Computed values

crystal & space group & case & method & remark & result & measured \\
\hline
tetragonal SnSrO$_3$ & I4/mcm, No. 140 & at 2.5 GPa & rigid-ion Morse (force field) & - & relative enthalpy ΔH vs. the Pm-3m polymorph -5.04 meV/atom & - \\
Ti2Si3C5 & P3m1 & +0.8% uniaxial strain along [1-100] & HSE03 & - & theoretical band gap 1.5 eV & - \\
Bi$_2$FeAlO$_6$ & Pmm2 & (001) biaxial strain, ε = +2% & revPBE & not the ground state & magnetization M 0.5 μB per atom & - \\
NbYSe$_4$ & P-6m2, No. 187 & - & DFT-LDA & - & mean atomic volume 23 Å³ per atom & - \\
Zn$_3$MgSSe$_3$ & Pm, No. 6 & -2% (001) biaxial strain & DFT (r2SCAN) & - & lattice parameter a 7.859 Å; unit-cell parameter b 3.927 Å; c-axis length 11.58 Å; calculated density 4.547 g/cc; average nearest-neighbor distance 2.413 Å; shortest S–neighbor distance in the first coordination shell 2.345 Å & - \\
TaWCN & Pmm2 & - & DFT (PBEsol) & - & density of electronic states g(E) within roughly 0.2 eV on either side of the Fermi level 0.094 states/eV per atom & - \\
CuNiFe$_2$ & Cm, No. 8 & - & PET-OMat-S (machine-learned potential) & without LO-TO splitting & highest-frequency Γ mode without LO–TO splitting 287 cm⁻¹ & - \\
cubic InN & - & -2% [111] uniaxial strain & PET-OMat-S (machine-learned potential) & - & energy relative to the unstrained structure 3.968 meV/atom; applied uniaxial stress (σ > 0 for tension) -3.899 GPa & - \\
InAlAsBi & P3m1 & - & SCAN & doubtful: it includes the strain energy of another functional's geometry & formation energy per atom -0.2 eV per atom & - \\
MnEuSi & Pnma, No. 62 & - & PBE+U & - & lattice parameter a 5.666 Å; unit-cell parameter b 4.128 Å; c-axis length 11.76 Å & - \\
AlScSi$_2$O$_7$ & C2, No. 5 & +1.5% (100) biaxial strain & GLLB-SC & - & theoretical band gap 8.1 eV & - \\
GeSi$_3$C$_6$ & R3m, No. 160 & at 0.5 GPa & WC & - & theoretical band gap 0.0 eV & - \\
ScLuN$_2$ & C2/m, No. 12 & - & PET-OMAD-S (machine-learned potential) & - & Hill-averaged shear modulus G$_H$ 151.1 GPa; isotropic Young's modulus in the Voigt–Reuss–Hill (VRH) scheme 356.4 GPa & - \\
Mg2AsBr & R3m & - & DFT-LDA & doubtful: the gap is so narrow that the bands may be crossed or inverted & theoretical E$_g$ (direct) 0.058 eV & - \\
Al$_5$In$_3$As$_8$ & P3m1, No. 156 & - & DFT (PBEsol) & - & m$_h$* (harmonic average over directions) 0.175 m_e & - \\
WGe2 & I4/mmm & +1% biaxial strain in the (100) plane, other dimensions held & DFT (PBE) & - & wavenumber of the lowest-lying optical phonon at the Brillouin zone centre (negative if imaginary) 157.1 cm⁻¹ & - \\
rocksalt AgCl & Fm-3m, No. 225 & +0.75% [110] uniaxial strain & GFN1-xTB (tight binding) & - & theoretical band gap 1.9 eV & unstrained AgCl (Fm-3m): band gap = 3.28 eV \\
TiV2WN4 & Pmm2 & -1.6% biaxial strain in the (001) plane & GFN1-xTB (tight binding) & - & mean atomic volume 8 Å³ per atom & - \\
Hf2ZrSnSe8 & R3m & - & DFT (PBE) & - & calculated density 6.656 g/cc; average nearest-neighbor distance 2.748 Å; lattice parameter a 4.812 Å; c-axis length 44.74 Å; Se-site bond distance averaged over the first neighbor shell 3.103 Å & - \\
Mo & P6$_3$/mmc, No. 194 & at 6 GPa & DFT-LDA & - & density of electronic states g(E) within roughly 0.2 eV on either side of the Fermi level 1.240 states/eV per atom; Fermi velocity averaged over the Fermi surface 5.398 10⁵ m/s & - \\
TiTaC$_2$ & P4/mmm, No. 123 & at 5 GPa & DFT (PBEsol) & - & mean atomic volume 10 Å³ per atom & - \\
phenacite-type Ge$_3$N$_4$ & - & - & PET-OMAD-S (machine-learned potential) & - & Hill-averaged shear modulus G$_H$ 78.37 GPa; isotropic Young's modulus in the Voigt–Reuss–Hill (VRH) scheme 205.9 GPa; elastic stiffness coefficient c$_{11}$ 292.5 GPa; elastic stiffness coefficient c$_{12}$ 152.7 GPa; elastic stiffness coefficient c$_{13}$ 92.80 GPa; elastic stiffness coefficient c$_{33}$ 396.1 GPa & Ge3N4 (γ, spinel, Fd-3m): shear modulus = 141 GPa (nanoindentation) \\
W3MoSe3Te5 & Pm & +1.6% uniaxial strain along [010], other dimensions held & r2SCAN+D3(BJ) & - & density of electronic states g(E) within roughly 0.4 eV on either side of the Fermi level 0.222 states/eV per atom & - \\
GeSSe & P3m1 & - & r2SCAN+rVV10 & doubtful & m$_h$* (harmonic average over directions) 0.522 m_e & - \\
InRbH$_4$ & I-4m2, No. 119 & - & DFT (PBEsol) & - & Hill-averaged shear modulus G$_H$ 1.99 GPa; isotropic Young's modulus in the Voigt–Reuss–Hill (VRH) scheme 5.60 GPa; elastic stiffness coefficient c$_{11}$ 14.78 GPa; elastic stiffness coefficient c$_{12}$ 13.14 GPa; elastic stiffness coefficient c$_{13}$ 4.94 GPa & - \\
CsNa2CuSe2 & P4mm & - & DFT (PBEsol) & - & wavenumber of the lowest-lying optical phonon at the Brillouin zone centre (negative if imaginary) -52.33 cm⁻¹ & - \\
V3MoO6 & R3 & +2.4% uniaxial strain along [0001], other dimensions held & DFT (PBE) & doubtful & density of electronic states g(E) within roughly 0.2 eV on either side of the Fermi level 0.373 states/eV per atom; near-E$_F$ spin polarization 65.64 %; highest spin moment of any atom 1.320 μ_B; energy relative to the unstrained structure 6.194 meV/atom; applied uniaxial stress (σ > 0 for tension) 8.692 GPa & - \\
AlGaPSb & Pmm2, No. 25 & - & DFT-LDA & - & Hill-averaged shear modulus G$_H$ 38.83 GPa; isotropic Young's modulus in the Voigt–Reuss–Hill (VRH) scheme 98.51 GPa; Poisson's ratio (Hill) 0.269; theoretical Vickers hardness (H$_v$, empirical model) 5.863 GPa; longitudinal sound speed in the polycrystalline material 5.309 km/s & - \\
Zr$_2$N$_2$O & P2$_1$/m, No. 11 & -3% (001) biaxial strain & PET-MAD-S 1.6 (machine-learned potential) & - & energy relative to the unstrained structure 31.13 meV/atom; average in-plane normal stress (+ tensile, − compressive) -13.30 GPa & - \\
Zr$_3$N$_2$O$_3$ & Cmc2$_1$, No. 36 & -2.25% (001) biaxial strain, out-of-plane dimension fixed & DFT (r2SCAN) & doubtful & m$_h$* (harmonic average over directions) 1.775 m_e; energy relative to the unstrained structure 22.88 meV/atom & - \\
B2 ScCu & Pm-3m & - & DFT (r2SCAN) & - & mean atomic volume 17 Å³ per atom & volume = 17.26 Å³/atom (diffraction) \\
L10 NiMn & - & at 9 GPa & PET-OMat-S (machine-learned potential) & - & mean atomic volume 10 Å³ per atom & NiMn (P4/mmm) at ambient pressure: volume = 11.89 Å³/atom (diffraction) \\